Calculated properties

As measured, YN (Fm-3m) has a volume of 14.50 Å³/atom (diffraction). When rock salt yttrium mononitride in Fm3̄m, No. 225 is calculated with PBE+D3, the cell volume per atom is 14.4 A^3/atom. When BaV2O5(SeO3) (Pnma) is measured, the volume is 14.02 Å³/atom (296 K, diffraction). We ran revPBE+D3 on orthorhombic BaV₂O₅(SeO₃) in Pnma, No. 62 and found that its cell volume per atom is 14.3 A^3/atom. Measurements on Ba2GdInSe5 (Cmc21) find a volume of 29.57 Å³/atom (153 K, diffraction). When orthorhombic Ba₂GdInSe₅ in Cmc2₁, No. 36 is calculated with LAK, the cell volume per atom is 31.9 A^3/atom. Experimentally, GdCd4O(BO3)3 (Cm) has a volume of 12.04 Å³/atom (293 K, diffraction). When monoclinic GdCd₄O(BO₃)₃ in Cm, No. 8 is calculated with r2SCANh, the cell volume per atom is 11.9 A^3/atom. Experiment gives Fe2Mo3O8 (P63mc) a volume of 11.20 Å³/atom (diffraction). When hexagonal Fe₂Mo₃O₈ in P6₃mc, No. 186 is calculated with B3LYP, the cell volume per atom is 11.5 A^3/atom. When rhombohedral Na₃Li(SO₄)₂·6H₂O in R3c, No. 161 is calculated with GGA-PBEsol, the cell volume per atom is 9.6 A^3/atom. Experimentally, Ni (Fm-3m) has a volume of 10.94 Å³/atom (293 K, diffraction). When nickel is calculated with AM05, the cell volume per atom is 10.4 A^3/atom. In the lab, TmPt3 (Pm-3m) shows a volume of 16.48 Å³/atom (diffraction). We ran RPBE on TmPt3 in Pm-3m and found that its cell volume per atom is 17.5 A^3/atom. When FeCr2O4 (Fd-3m) is measured, the volume is 10.50 Å³/atom (diffraction). When chromite (FeCr₂O₄) is calculated with vdW-DF-cx, the cell volume per atom is 10.2 A^3/atom. Measurements on LaPd3 (Pm-3m) find a volume of 18.89 Å³/atom (diffraction). We ran LDA on L12 LaPd₃ and found that its cell volume per atom is 17.4 A^3/atom. When CsMnBr3 (P63/mmc) is measured, the volume is 32.76 Å³/atom (diffraction). When CsMnBr3 in P63/mmc is calculated with optB88-vdW, the cell volume per atom is 31.9 A^3/atom. When Zr2SnC MAX phase in P63/mmc is calculated with revPBE+D3, the cell volume per atom is 17.4 A^3/atom. In the lab, CsInTe2 (C2/c) shows a volume of 42.56 Å³/atom (293 K, diffraction). When CsInTe2 in C2/c is calculated with HSE, the cell volume per atom is 44.7 A^3/atom. In experiments on NaBa2Cu3S5 (C2/m), the volume is 21.35 Å³/atom (293 K, diffraction). We ran r²SCAN on monoclinic NaBa₂Cu₃S₅ in C2/m, No. 12 and found that its cell volume per atom is 21.3 A^3/atom. In experiments on Gd4GaSbS9 (Aea2), the volume is 22.16 Å³/atom (293 K, diffraction). When orthorhombic Gd₄GaSbS₉ in Aea2, No. 41 is calculated with GGA-PBEsol, the cell volume per atom is 21.5 A^3/atom. Experiment gives Ba2HgS5 (Pnma) a volume of 27.67 Å³/atom (293 K, diffraction). When orthorhombic Ba₂HgS₅ in Pnma, No. 62 is calculated with RPBE, the cell volume per atom is 30.5 A^3/atom.